DFT results

TaSe2, sheet / GGA-PBE / work function φ: 4.5 eV
MgZnHgTe3 (Imm2), +1% biaxial strain in the (001) plane / GGA-PBEsol / electron effective mass m*: 0.07 m0
ordered In₀.₄Sc₀.₆N (C2/m, No. 12) / revPBE / direction-averaged hole mass m_h (harmonic mean): 0.511 m0
Hf1 Ni1 Si2 (Pmm2, No. 25), at 10 gigapascals / GGA-PBEsol / unit-cell parameter a: 3.678 Å / b: 12.60 Å / length of lattice vector c: 4.698 Å / ρ_calc: 8.950 g/cc / mean nearest-neighbour (NN) spacing: 2.400 Å / minimum first-shell coordination distance d_min of Si: 2.292 Å
ordered Ba₀.₅Ca₀.₅ZrO₃ (P4/mmm, No. 123) / HSE06@PBE / calculated lowest direct band-gap energy E_dir: 5.478 eV
Mo2 Re1 S5 Se1 (P3m1, No. 156) / PBE+D3(BJ) / net magnetic moment μ: 0.1 Bohr magnetons per atom
ordered Si₀.₅Ge₀.₅O₂ (Cmmm, No. 65), under uniaxial strain of +3% in the [001] direction / GGA-PBE / calculated band gap: 2.4 eV
sulfur (P3₂21, No. 154) / HSE / calculated lowest direct band-gap energy E_dir: 3.192 eV
ordered GeSe₀.₂₅S₁.₇₅, ultrathin sheet, with the lattice vectors of Sn₄SeS₇ / WC / calculated band gap: 0.7 eV
ordered PbZr₀.₅Ti₀.₅O₃ (P4/mmm, No. 123) / GGA-PBE / mean atomic volume: 14 A^3/atom
Ca1 Co10 Mn1 (P6/mmm, No. 191) / PET-OMat-S (machine-learned potential) / formation enthalpy: 0.2 eV per atom
Bi1 La1 O3 (R3c, No. 161) / LDA (remark: doubtful: it includes the strain energy of another functional's geometry) / formation enthalpy: -2.6 eV per atom
CuCd2GaS4 (I-42m), -1.2% biaxial strain in the (100) plane / PET-MAD-S 1.6 (machine-learned potential) / lowest optical phonon frequency at Γ (imaginary shown as negative): 58.93 cm⁻¹
GeF2 (P212121) / rev-vdW-DF2 / unit-cell parameter a: 4.610 Å / b: 5.194 Å / length of lattice vector c: 7.965 Å / ρ_calc: 3.853 g/cc / mean nearest-neighbour (NN) spacing: 1.905 Å; vs measured: a = 4.682, b = 5.158, c = 8.312 Å (diffraction, on the paper's own axes), density = 3.64 g/cm³ (orthorhombic, 298 K)
K4Mn3O6 (P-1) / PBE+U / mean atomic volume: 19 A^3/atom
ordered Sn₀.₅Si₀.₂₅Ge₀.₂₅O₂ (Cmmm, No. 65), at 4 gigapascals / GGA-PBEsol / direction-averaged hole mass m_h (harmonic mean): 1.332 m0